Calculated properties

## spinel silver(I) molybdate
HSE06 results
cell length a: 9.389 Å
measured: a = 9.279 Å (cubic)

## zircon-type yttrium vanadate
PBE results
volume per atom: 13.6 Å^3/atom
measured: volume 13.28 Å³/atom (diffraction)

## hexagonal Al1 Sc2 (space group P63/mmc)
revPBE results
cell length a: 4.932 Å
cell length c: 6.212 Å
measured: a = 4.888, c = 6.166 Å (Ni2In type, powder, X-ray diffraction)

## YbAl2 (space group Fd-3m)
PET-OMATPES (a learned potential that was trained on r2SCAN), at its own relaxed structure and not DFT's results
E_f: -0.48 eV atom⁻¹